Computed values

formula; space group; system; method; result; lab value
Mg₂O₃V; P3̄m1; u: 3.1, double counting: following, bands: r2scan, kelvin: 600; r²SCAN+DMFT at 600 K with U = 3.1 eV, paramagnetic; "paramagnetic DMFT band gap 1.74 eV; maximum persistent local moment μ_loc (one Cartesian component, paramagnetic DMFT) 2.80 Bohr magnetons; highest DMFT-calculated instantaneous local moment along the quantization axis 2.90 Bohr magnetons"; -
chalcopyrite As₂SiZn; -; -; hybrid DFT (HSE06); theoretical electronic band gap 1.77 eV; band gap = 1.7 eV